Calculated properties

- NbRu2Zr3N6 in P3m1, No. 156: r2SCAN density of states within about 0.4 eV of the Fermi level 0.233 states/eV per atom
- CrAu8 in I4/mmm: MACE-MPA-0 (machine-learned potential) lowest optical phonon at the zone centre (negative if imaginary) 58.46 cm⁻¹
- GaMn3C in Pm-3m, No. 221: PBEsol density of states within about 0.4 eV of the Fermi level 0.880 states/eV per atom, spin polarisation near the Fermi level -26.12 %, highest zone-centre vibration of the computed cell 753.6 cm⁻¹, largest spin moment on one atom 1.202 μB [expt.: ordered moment 1.8 μB (for Mn, neutron diffraction)]
- RuW4Ta2 in R-3m, No. 166: r2SCAN volume 16 Å³ per atom